compound, space group, case, observed, theory, remark, result
Li2TaSbO6, R3, -, -, vdW-DF-cx, -, C33 263.6 GPa; C44 114.8 GPa; Poisson's ratio ν_H in the Hill approximation 0.205; longitudinal sound velocity v_l (polycrystalline) 6.412 km/s; aggregate shear-wave velocity V_S 3.905 km/s; θ_D from elastic constants 582.5 K
WHfS₂Se₂, "P3m1, no. 156", -, -, PBE+D3(BJ), -, volume per atom 20.5 Å^3/atom
intermetallic YSn₂, "Fd3̄m, no. 227", -, "YSn2 (Cmcm): formation enthalpy = -195 kJ/mol (give or take 0.043, at room temperature, by calorimetry)", DFT (r2SCAN), -, heat of formation -0.22 eV atom⁻¹
HfZr₂NbO₈ (hafnium zirconium niobium oxide), "P4̄m2, no. 115", +2% uniaxial strain along [100], -, DFT (PBEsol), -, ΔE vs. the undeformed cell 3.337 meV/atom; uniaxial normal stress (compression negative) 5.142 GPa
intermetallic Al₂Pb, "Fm3̄m, no. 225", -, -, PET-OMat-S (machine-learned potential), doubtful: the cell is unstable against strain in DFT, C11 31.56 GPa; C12 41.37 GPa; C44 -13.69 GPa
MgCdZn₂Se₄ (magnesium cadmium zinc selenide), "Cm, no. 8", -, -, SevenNet-0 (machine-learned potential), -, lowest zone-center optical phonon frequency (negative if imaginary) 43.68 1/cm
scandium tantalate, "Cmmm, no. 65", "-3% biaxial strain in the (100) plane, other dimensions held", -, DFT (PBEsol), without LO-TO splitting, highest optical phonon frequency at Γ 869 1/cm
SrI2, Fm-3m, +3% biaxial strain in the (001) plane, unstrained SrI2 (Pbca): volume = 41.18 Å³/atom (diffraction), DFT (r2SCAN), -, volume per atom 45.6 Å^3/atom
MgGeSSe, "R3m, no. 160", -, -, GW (G0W0@PBE), -, calculated minimum direct band gap 1.622 eV
intermetallic LaCeCu₂Sn₂, "P3̄m1, no. 164", -, -, DFT (PBE), doubtful, DOS near E_F (about ±0.2 eV) 1.545 states/eV per atom; spin polarisation near the Fermi level 79.41 %
PbZn₃Se₂Te₂, "Cm, no. 8", -, -, DFT (PBEsol), -, shortest Se nearest-neighbour distance 2.432 angstrom; largest Se–ligand distance in the first coordination shell 2.465 angstrom
TaSnS₄ (tantalum tin sulfide), "P6̄m2, no. 187", -, -, PW91, -, DOS near E_F (about ±0.2 eV) 0.466 states/eV per atom